CrB2 in R-3m, +2.4% biaxial strain in the (10-10) plane, other dimensions held
functional: LAK
calculated band gap: 0.00 eV
experiment: unstrained CrB2 (P6/mmm): band gap = 0 eV (a metal, no gap)

AgGaSe2O8 in C2/m
functional: DFT-LDA
remark: doubtful
hole mass (harmonic mean over directions): 3.140 m_e

La4Ti3O12 in R-3, +1.6% biaxial strain in the (0001) plane
functional: r²SCAN
strain normal to the (0001) plane: -1.210 %

Zn2In3MnS8 in R-3m
functional: DFT-LDA
remark: doubtful
formation energy: -0.68 eV/atom

CoNi3 in #129
functional: GGA-PBEsol
formation energy: 0.00 eV/atom

BaMn2Ge2 in #139, (001) plane strained biaxially by +2%, remaining dimensions unchanged
functional: GGA-PBEsol
net magnetic moment: 0.86 μB/atom

δ-Pd2Al3
functional: AM05
volume: 15.9 Å³/atom

CaCu4In in F-43m, at 4 GPa
functional: r²SCAN
calculated band gap: 0.00 eV